Crystal, Space group, Case, Method, Remark, Result, experimental value
Zr2S3Se, "Pmn21, no. 31", "sheet, 1 layer", mBEEF, -, IP 6.69 eV, "ZrS1.5Se0.5 (alloy, P-3m1): ionisation energy = 6.74 eV ((001) face, photoemission threshold)"
Hf3Pd2NiGaAl2, Amm2, "(010) surface, 18.2 Å film", r2SCAN, -, calculated energy band gap 0.00 eV, -
Pd2Au3Cu, "C2/m, no. 12", "Ag substituting for Pd (AgPd) (site 1 of 3), 1 in 12", PBEsol, -, electronic density of states near the Fermi level (within about 0.4 eV) 0.417 states/eV per atom, -
Na2SrO2, "P-3m1, no. 164", "La substituting for Sr (LaSr), 1 in 6", DSH, doubtful, total magnetic moment per cell 0.500 Bohr magnetons; largest on-site spin moment 0.010 Bohr magnetons, -